1. Cs3Y2ThS6 (space group C2/m): r2SCAN+rVV10 optical absorption per unit volume of a small spherical particle in water between 400 and 700 nm 1.2 μm²/μm³, optical absorption per unit volume of a small spherical particle in water between 700 and 1350 nm 5.3 μm²/μm³
2. Ba2CuF6 (space group Cmce): r²SCAN pressure derivative of the band gap -73.7 meV/GPa, calculated slope of E_g versus the natural logarithm of volume 4.46 eV, calculated V(∂E_g^dir/∂V) 4.43 eV, slope of ln(magnetic moment) vs. ln(volume) 0.09, bulk modulus of elasticity 60.5 GPa
3. Sc4FeRh5 (space group P4/mmm): r²SCAN heat of formation -0.88 eV atom⁻¹
4. LaNiPdGa2 (space group P4/nmm): r²SCAN interband imaginary permittivity ε″ at 0.5 eV 98, interband imaginary permittivity ε″ at 0.75 eV 60, interband imaginary permittivity ε″ at 1 eV 35, interband imaginary permittivity ε″ at 1.25 eV 23, interband imaginary permittivity ε″ at 1.5 eV 15, interband imaginary permittivity ε″ at 2 eV 15
5. CaCo2Ga (space group Pmma): r²SCAN number of electrons in occupied 3d states per Co atom 7.8, centroid of the occupied Co 3d PDOS (E_F = 0) -2.73 eV, number of electrons in occupied 4s states per Ga atom 1.5, centroid of the occupied Ga 4s PDOS (E_F = 0) -6.38 eV, number of electrons in occupied 4p states per Ga atom 2.8, centroid of the occupied Ga 4p PDOS (E_F = 0) -2.35 eV
6. Sr2Pt4Ga3Sb (space group P-4m2): r²SCAN (remark: metallic, and in good metals electrons carry most of the heat) Pugh's ratio B/G 5.06, longitudinal speed of sound 3.57 km/s, v_t 1.41 km/s, Debye sound velocity v_D 1.60 km/s, Debye temp. 174 K, minimum lattice contribution to the thermal conductivity 0.47 W/m·K
7. alpha-BaAl2Ge2: r²SCAN reflectance at a wavelength of 450 nm 56 %, reflectance at a wavelength of 550 nm 55 %, reflectance at a wavelength of 633 nm 51 %, reflectance at a wavelength of 650 nm 50 %
8. Sr2Pd4CuAs3 (space group P-4m2): r²SCAN principal component of the electric field gradient at the strontium site -0.36 ×10²¹ V/m², η_Q(Sr) 0.34, size of the Sr NMR quadrupolar coupling C_Q 2.62 MHz, highest zero-field quadrupole resonance frequency of the Sr nuclei 0.433 MHz, principal component of the electric field gradient at the copper site 2.88 ×10²¹ V/m², η_Q(Cu) 0.00
9. BiInO4 (space group Cmmm): r²SCAN Pugh's ratio B/G 2.41, longitudinal speed of sound 5.51 km/s, v_t 2.85 km/s, Debye sound velocity v_D 3.19 km/s, Debye temp. 400 K, minimum lattice contribution to the thermal conductivity 1.1 W/m·K
10. TbNi12B6 (space group R-3m): r²SCAN volume 9.9 Å³/atom; vs measured: TbNi12B6 (Cmc21): volume 10.18 Å³/atom (diffraction)
11. YHfNi2 (space group P4/mmm): r²SCAN colour parameter L* 71, a* -1, b* (CIELAB color) -1, CIE 1976 a,b chroma 1
12. Cs2RbScBr6 (space group Pmmn): HSE06 calculated bandgap 4.72 eV